Calculated properties

Formula & Space group & Case & observed & Functional & Remark & Result \\
\hline
ZrPbO$_3$ & Amm2, orthorhombic & -0.5% biaxial strain in the (010) plane & - & DFT-PBEsol & - & strain energy 0.610 meV atom⁻¹; ⟨σ$_∥$⟩ (tension positive) -1.105 GPa \\
Ir$_4$Ta$_2$TiZrSi$_4$ & Pm, monoclinic & - & - & DFT-PBE & - & cell volume per atom 15.2 Å3/atom \\
Hf$_4$SiC & Imma, orthorhombic & - & - & DFT-PBE & - & formation energy -0.36 eV per atom \\
Ga$_2$AlLi$_3$S$_3$Se$_3$ & Cm, monoclinic & - & - & DFT-HSE06 & - & calculated band gap 1.61 eV \\
LaAlSi & I41md & +2% biaxial strain in the (001) plane & - & PBEsol+D3(BJ) & - & frequency of the lowest Γ-point optical mode (negative values denote imaginary frequencies) 114.1 cm^-1 \\
AlCuIr & P3m1, trigonal & - & - & PET-OMat-S (machine-learned potential) & - & compression modulus 169 GPa \\
GaAl$_2$In$_3$P$_3$As$_3$ & Cm, monoclinic & -3% uniaxial strain along [001], other dimensions held & - & GLLB-SC & doubtful & electron effective mass 0.13 m_0 \\
Fe2RhPt3Ni2 & Cmmm & - & - & DFT-PBEsol & - & calculated band gap 0.00 eV \\
Ag & Fm$\bar{3}$m, cubic & - & shear modulus 28 GPa (approximate), Young's modulus 78 GPa, C11 124 GPa (single crystal, 300 K), C12 93.67 GPa (fcc, single crystal, 300 K), C44 44.3 GPa (single crystal, 293 K, ultrasonic), Poisson's ratio 0.38 (298 K) & EAM (force field) & - & Hill shear modulus 29.86 GPa; E$_{VRH}$ 81.77 GPa; elastic constant C$_{11}$ 124.8 GPa; elastic constant C$_{12}$ 93.82 GPa; elastic constant C$_{44}$ 46.27 GPa; VRH Poisson's ratio 0.369 \\
RuZrSr$_2$O$_6$ & P4/mbm, tetragonal & - & - & MS2 & doubtful: it includes the strain energy of another functional's geometry & formation energy -2.70 eV per atom \\
t-ZrO$_2$ & - & -2.4% uniaxial strain along [001] & unstrained ZrO2 (tetragonal, P42/nmc): band gap 5.8 eV & PBE+SOC & - & calculated band gap 3.78 eV \\
YGa$_2$BN$_4$ & Cm, monoclinic & - & - & DFT (LDA) & - & calculated band gap 1.22 eV \\
PbGeSi4N8 & I-4 & - & - & GFN1-xTB (tight binding) & - & compression modulus 161 GPa \\
MnPTe3 & C2/m & - & - & SevenNet-l3i5 (machine-learned potential) & doubtful: it includes the strain energy of another functional's geometry & formation energy -0.03 eV per atom \\
Nb$_3$W$_4$Ta & Cmmm, orthorhombic & - & - & PET-MAD-S 1.6 (machine-learned potential) & - & Hill shear modulus 70.21 GPa; E$_{VRH}$ 184.4 GPa; VRH Poisson's ratio 0.314; isotropic aggregate V$_P$ 4.208 km/s; transverse acoustic velocity v$_T$ in polycrystalline form 2.193 km/s; Debye temperature Θ$_D$ from the average sound velocity 284.2 K \\
GaInAs$_2$ & Cm, monoclinic & +1.6% uniaxial strain along [010], other dimensions held & - & DFT (LDA) & - & strain energy 2.205 meV atom⁻¹; σ (uniaxial, tension positive) 1.746 GPa \\
Sr2RuSnO6 & P4/mmm & at 5 GPa & - & DFT-r2SCAN & - & unit-cell parameter a 5.632 angstrom; cell length c 3.952 angstrom; mass density 6.503 g/cm³; average nearest-neighbour interatomic distance 2.139 angstrom \\
FeMnB & Fmmm & - & - & PW91 & - & magnetization M 0.90 Bohr magnetons per atom \\
orthorhombic PtSi & Pnma, orthorhombic & +3% uniaxial strain along [100], other dimensions held & - & DFT-PBE & - & average DOS within approximately ±0.2 eV of the Fermi level 0.265 states/eV per atom; strain energy 10.12 meV atom⁻¹; σ (uniaxial, tension positive) 6.702 GPa \\
AlGa$_2$AsSb$_2$ & Imm2, orthorhombic & -2% biaxial strain in the (001) plane & - & DFT (LDA) & doubtful: the gap is so narrow that the bands may be crossed or inverted & calculated band gap 0.12 eV \\
Ga2AlP2As & P3m1 & - & - & DFT-PBE & doubtful & mean clamped-ion dielectric constant 10.55; static refractive index n(0) averaged over directions 3.248 \\
NiPS3 & - & sheet & - & DFT (LDA) & doubtful & average DOS within approximately ±0.2 eV of the Fermi level 0.585 states/eV per atom \\
Sn$_2$Si$_3$Ge$_5$ & I$\bar{4}$m2, tetragonal & -2.4% uniaxial strain along [110], other dimensions held & - & SevenNet-l3i5 (machine-learned potential) & - & strain energy 4.607 meV atom⁻¹; σ (uniaxial, tension positive) -2.525 GPa \\
SnZnAgMg & F$\bar{4}$3m, cubic & - & - & SevenNet-l3i5 (machine-learned potential) & - & cell volume per atom 20.3 Å3/atom \\
Bi$_2$Se & P$\bar{3}$m1, trigonal & -1.2% biaxial strain in the (10-10) plane & - & DFT-PBEsol & - & strain energy 2.262 meV atom⁻¹; ⟨σ$_∥$⟩ (tension positive) -0.824 GPa \\
NbTa$_2$CN$_2$ & Pm, monoclinic & - & - & RPBE & - & average DOS within approximately ±0.2 eV of the Fermi level 0.224 states/eV per atom \\
Hf$_2$AlRbS$_5$O & Amm2, orthorhombic & - & - & DFT-PBE & - & unit-cell parameter a 4.952 angstrom; unit-cell edge length b 9.159 angstrom; cell length c 10.24 angstrom; mass density 4.617 g/cm³; average nearest-neighbour interatomic distance 2.313 angstrom \\
Cu$_3$InO$_2$ & P2, monoclinic & +1.2% uniaxial strain along [100] & - & DFT-PBE & - & unit-cell parameter a 4.706 angstrom; unit-cell edge length b 4.373 angstrom; cell length c 9.625 angstrom; mass density 5.779 g/cm³; average nearest-neighbour interatomic distance 1.942 angstrom; shortest In–X distance (X in the first shell) 2.412 angstrom \\
CuMn$_3$F$_8$ & P2/m, monoclinic & - & - & AM05 & - & formation energy -2.18 eV per atom \\
wurtzite MgSe & P63mc & - & MgSe (zinc blende, F-43m): band gap 4.05 eV (300 K) & GW (G₀W₀@PBEsol) & - & calculated smallest direct gap 4.074 eV \\
zinc-blende ZnTe & - & - & volume 28.08 Å³/atom (diffraction) & CHGNet 0.3.0 (machine-learned potential) & - & cell volume per atom 29.7 Å3/atom \\
Ti3MoN4 & Cmmm & - & - & SCAN & doubtful: it includes the strain energy of another functional's geometry & formation energy -1.56 eV per atom \\